Cs2PoBr6 in Fm-3m; r2SCAN+rVV10; magnetic moment: 0.00 μB per atom
Y2Br3 in No. 12; r2SCAN+D4; volume: 30.1 Å³ per atom
Tl3FeF6 in No. 14; r2SCAN+U; volume: 18.4 Å³ per atom
MoP3S2 in No. 166; r2SCAN+rVV10; computed band gap: 0.80 eV
CoNi2Ge3 in No. 194; r²SCAN; energy above competing phases: 54 meV/atom
SrCoO2 in No. 122; r2SCAN+U+rVV10; formation energy: -2.06 eV per atom
La2B7C in No. 100, spin polarization neglected; GGA-PBE; density: 5.61 g/cm³; cohesive energy: 6.42 eV/atom; states at Fermi level: 0.17 per eV per atom
YbAuBi in No. 216; r²SCAN; volume: 27.1 Å³ per atom; vs experiment: volume 26.74 Å³/atom (diffraction)
Cs2PtHg in No. 225; r²SCAN; volume: 37.2 Å³ per atom
Cs2NaTlBr6 in No. 225; r2SCAN+rVV10; formation energy: -1.46 eV per atom
TiFeGe in P-62m, no spin; r²SCAN; volume: 13.5 Å³ per atom
Li3CoFe3O8 in No. 1; r2SCAN+U; formation energy: -1.67 eV per atom
La(SeO4)Br in No. 12; r²SCAN; electronic permittivity by r2SCAN: 3.36
I3Cl in No. 2; r2SCAN+D4; formation energy: -0.10 eV per atom
NbCoP in No. 62; r²SCAN; computed band gap: 0.00 eV
tephroite (Mn2SiO4); r2SCAN+U; density: 4.12 g/cm³; energy above competing phases: -30 meV/atom; vs experiment: density 4.043 g/cm³ (tephroite)